Calculated properties

When Nb2CN (R-3m) is calculated with DFT-r2SCAN, the shear modulus is 187 GPa and the Young's modulus is 468 GPa.
We ran DFT-r2SCAN on Cs7(CN)Br6 (Cm) and found that its bulk modulus is 15 GPa.
When ZnGeC (P-3) is calculated with DFT-r2SCAN, the density is 5.06 g/cm³, the energy above competing phases is 69 meV/atom, the cohesive energy is 4.25 eV/atom and the states at Fermi level is 0.16 per eV per atom.
We ran r2SCAN+rVV10 on Bi2IrO7 (P-1) and found that its largest atomic moment is 0.73 μB, its magnetisation is 0.00 T, its size of the spin polarisation at Fermi level is 0.00 % and its lead of parallel spins over the best other order is -52 meV per magnetic atom.
We ran r2SCAN+U on FeO (C2/c) and found that its bulk modulus is 150 GPa. As measured, FeO (wustite, Fm-3m) has a bulk modulus of 153 GPa (isothermal).
We ran r2SCAN+rVV10 on BeGe2P2 (P21) and found that its density is 3.91 g/cm³, its energy above competing phases is 40 meV/atom and its cohesive energy is 4.05 eV/atom.
When CoZnB (P6/mmm) is calculated with DFT-r2SCAN, the density is 6.36 g/cm³, the energy above competing phases is 322 meV/atom, the cohesive energy is 4.00 eV/atom and the states at Fermi level is 0.13 per eV per atom.
When wurtzite ZnTe (P63mc) is calculated with r2SCAN+rVV10, the shear modulus is 25 GPa and the Young's modulus is 64 GPa. Measurements on ZnTe (F-43m) find a shear modulus of 23.4 GPa and a Young's modulus of 61.1 GPa.
When GdAlO2 (P-3) is calculated with DFT-r2SCAN (remark: the magnetic order is undecided), the largest atomic moment is 7.27 μB, the magnetisation is 0.60 T, the size of the spin polarisation at Fermi level is 32 % and the lead of parallel spins over the best other order is -2 meV per magnetic atom.
When Ru3O4 (P2/m) is calculated with DFT-r2SCAN, the density is 7.97 g/cm³, the energy above competing phases is 70 meV/atom, the cohesive energy is 5.27 eV/atom and the states at Fermi level is 0.48 per eV per atom.
We ran DFT-HSE06 on SrLa2Al2CrO9 (I4/mmm) and found that its calculated band gap is 2.09 eV.
When Ti3W6Co (P4/mmm) is calculated with DFT-r2SCAN (remark: the magnetic order is undecided), the largest atomic moment is 1.31 μB, the magnetisation is 0.03 T, the size of the spin polarisation at Fermi level is 7 % and the lead of parallel spins over the best other order is 0.0 meV per magnetic atom.
When Co3Cu3H2 (P-3m1) (double counting: fixed, bands: pbesol, kelvin: 600) is calculated with PBEsol+DMFT at 600 K with a fixed double counting, paramagnetic, the paramagnet's gap by DMFT is 0.0 eV, the mass enhancement by DMFT is 2.12, the electronic heat capacity coefficient γ by DMFT, per formula unit is 66.2 mJ/(mol K²), the paramagnet's largest lasting local moment along one axis by DMFT is 0.77 μB and the largest instantaneous local moment along one axis by DMFT is 1.56 μB.
We ran r2SCAN+DMFT at 600 K with a fixed double counting, paramagnetic on Fe11Ni9Si12 (Amm2) (double counting: fixed, bands: r2scan, kelvin: 600) and found that its paramagnet's gap by DMFT is 0.0 eV, its paramagnet's largest lasting local moment along one axis by DMFT is 0.67 μB and its largest instantaneous local moment along one axis by DMFT is 1.82 μB.
When BiSc2Se5 (C2/m) is calculated with r2SCAN+rVV10, the formation energy is -1.29 eV per atom.
When the (110) face of NaAl22As13Te14 (F-43m) is calculated with DFT-r2SCAN, the surface energy is 0.70 J/m².
When Ni3O4 (Imma) is calculated with r2SCAN+U, the largest atomic moment is 1.72 μB, the magnetisation is 0.00 T and the size of the spin polarisation at Fermi level is 100 %.
When In2IrO5 (P-1) is calculated with DFT-r2SCAN, the volume is 12.5 Å³ per atom.
We ran AFQMC on cohesion (against r2SCAN+rVV10) on chalcopyrite BeSiAs2 (I-42d) and found that its correction by AFQMC to the cohesive energy is -0.14 eV per atom.
When CuGeTe2 (I-42d) is calculated with DFT-r2SCAN, the density is 5.55 g/cm³, the energy above competing phases is 131 meV/atom, the cohesive energy is 3.06 eV/atom and the states at Fermi level is 0.84 per eV per atom.
We ran DFT-r2SCAN on Fe3Al5 (P4/mmm) and found that its volume is 12.5 Å³ per atom.
When the (10-14) surface of KYO2 (R-3m) is calculated with r2SCAN+rVV10, the surface energy is 0.81 J/m².
When Fe2Co4GaSi (P4/mmm) is calculated with DFT-r2SCAN, the density is 8.28 g/cm³, the energy above competing phases is -6 meV/atom, the cohesive energy is 4.82 eV/atom and the states at Fermi level is 0.17 per eV per atom.
When LaSbSe (C2/m) is calculated with r2SCAN+rVV10, the bulk modulus is 68 GPa.